Computed values

* chalcopyrite silver aluminum selenide, at 0.5 GPa: HLE16 computed smallest valence-to-conduction band gap at the same k-point 2.520 eV [expt.: AgAlSe2 (I-42d) at ambient pressure: band gap 2.5 eV]
* SiO₂ (silica) in Ibam, -1.2% biaxial strain parallel to (010): hybrid DFT (HSE06) computed smallest valence-to-conduction band gap at the same k-point 7.818 eV [expt.: unstrained SiO2 (P42/mnm): optical gap 8.75 eV (single crystal, 290 K, optical absorption threshold)]
* Fr2K3Cl5 in C2/m: DD-r2SCANH computed smallest valence-to-conduction band gap at the same k-point 8.000 eV
* AlB4N5 in I-4m2, -2.25% biaxial strain in the (001) plane, other dimensions held: hybrid DFT (HSE06) computed smallest valence-to-conduction band gap at the same k-point 5.344 eV
* TiSiO4 in I41/a, on the lattice of ZrSiO4: HISS computed smallest valence-to-conduction band gap at the same k-point 4.613 eV
* calcium cadmium zinc sulfide CaCdZn₂S₄ in Amm2, uniaxial ε_[100] = +1.5%, ε⊥ = 0: r2SCANh computed smallest valence-to-conduction band gap at the same k-point 2.745 eV
* LiNb₃O₈ (lithium triniobate) in Cm, at 8 GPa: DD-RSH-CAM computed smallest valence-to-conduction band gap at the same k-point 5.299 eV [expt.: LiNb3O8 (P21/c) at ambient pressure: band gap 3.76 eV (powder, diffuse reflectance)]
* ordered Mg₀.₄Zn₀.₆Se in R3m: hybrid DFT (HSE06) computed smallest valence-to-conduction band gap at the same k-point 2.645 eV
* copper indium chloride CuInCl₄ in I-4: DFT-LDA computed smallest valence-to-conduction band gap at the same k-point 1.236 eV
* 4H-tin disulfide, shear strain of +1.8% between the [0001] and [1-100] directions: DFT-LDA computed smallest valence-to-conduction band gap at the same k-point 1.464 eV [expt.: unstrained SnS2 (CdI2 type, P-3m1): smallest direct gap 2.88 eV (single crystal, forbidden direct transitions, optical absorption)]
* Nowotny–Juza lithium zinc arsenide, uniaxial strain ε = +1% along [110]: TASK computed smallest valence-to-conduction band gap at the same k-point 1.872 eV [expt.: unstrained LiZnAs (F-43m): band gap 1.51 eV]
* Ra2AsI in R-3m, -1% uniaxial strain along [11-20]: DFT (r2SCAN) computed smallest valence-to-conduction band gap at the same k-point 1.537 eV
* ordered Cs₂S₀.₅Se₀.₅ in R-3m: hybrid DFT (HSE06) computed smallest valence-to-conduction band gap at the same k-point 2.993 eV
* MgGa₂S₃Se in P1: DFT (PBEsol) computed smallest valence-to-conduction band gap at the same k-point 2.437 eV
* SnO (tin monoxide) in Pmn2₁, shear strain of +2.4% between the [100] and [001] directions: r2SCAN+rVV10 computed smallest valence-to-conduction band gap at the same k-point 2.354 eV [expt.: unstrained SnO (P4/nmm): smallest direct gap 2.5 eV]
* IF₃ (iodine trifluoride) in Cmc2₁, at 4 GPa: r2SCAN+D3(BJ) (remark: doubtful: it relaxed to a cell whose proportions differ from the given one's by over 8%) computed smallest valence-to-conduction band gap at the same k-point 1.720 eV
* ZnSnO₃ (zinc metastannate) in C2/m: hybrid DFT (HSE06) computed smallest valence-to-conduction band gap at the same k-point 2.693 eV [expt.: ZnSnO3 (R-3): optical gap 3.7 eV (at an unstated temperature, by optical absorption)]
* ordered AlP₀.₅As₀.₅ in P3m1, -1.2% biaxial strain parallel to (0001): r2SCANh computed smallest valence-to-conduction band gap at the same k-point 3.178 eV, strain energy 3.723 meV atom⁻¹, average in-plane stress (σxx + σyy)/2 (tensile > 0) -2.423 GPa
* sodium silver indium chloride NaAg₂InCl₆ in R3: hybrid DFT (HSE06) computed smallest valence-to-conduction band gap at the same k-point 3.509 eV
* monoclinic hafnium oxide in P2₁/c, uniaxial strain ε = -1.2% along [100]: PBE0 computed smallest valence-to-conduction band gap at the same k-point 6.545 eV [expt.: unstrained HfO2 (monoclinic, P21/c): smallest direct gap 5.61 eV (powder, 300 K, diffuse reflectance)]
* tin silicide SnSi₅ in P2/m, with the lattice vectors of GeSi₅: hybrid DFT (HSE06) computed smallest valence-to-conduction band gap at the same k-point 0.244 eV
* InAl3N4 in R3m, +3.6% biaxial strain in the (0001) plane, other dimensions held: hybrid DFT (HSE06) computed smallest valence-to-conduction band gap at the same k-point 2.418 eV
* BaAs₂Bi in C2/m: ωB97X computed smallest valence-to-conduction band gap at the same k-point 4.560 eV
* cesium gallium telluride CsGaTe₂ in C2: hybrid DFT (HSE06) computed smallest valence-to-conduction band gap at the same k-point 2.480 eV
* aluminum lead oxide AlPbO₃ in P-31m, with the lattice vectors of AlGeO₃: DD-PBE0+SOC computed smallest valence-to-conduction band gap at the same k-point 2.842 eV
* LaTiNO₂ in I2₁2₁2₁: hybrid DFT (HSE06) computed smallest valence-to-conduction band gap at the same k-point 2.342 eV
* CsBrF₆ (cesium hexafluorobromate) in R-3m, +1.5% biaxial strain parallel to (11-20): HISS+SOC computed smallest valence-to-conduction band gap at the same k-point 5.817 eV, strain energy 0.420 meV atom⁻¹, average in-plane stress (σxx + σyy)/2 (tensile > 0) 0.222 GPa
* Mg₂Al₂S₃Te₂ in P-3m1: HSE06+D3 computed smallest valence-to-conduction band gap at the same k-point 3.720 eV
* strontium calcium tin telluride Sr₂CaSnTe₄ in P2/m: HISS+SOC computed smallest valence-to-conduction band gap at the same k-point 2.380 eV
* magnesium zinc oxide Mg₅ZnO₆ in R32, ε_biax = +1% in the (0001) plane, all other strains zero: DFT (r2SCAN) computed smallest valence-to-conduction band gap at the same k-point 3.327 eV
* BAs in R-3m: hybrid DFT (HSE06) computed smallest valence-to-conduction band gap at the same k-point 2.870 eV [expt.: BAs (zinc blende, F-43m): smallest direct gap 4.12 eV (300 K, spectroscopic ellipsometry)]
* Mg3BN3 in P63/mmc, -0.5% biaxial strain in the (11-20) plane: RS-DDH computed smallest valence-to-conduction band gap at the same k-point 3.177 eV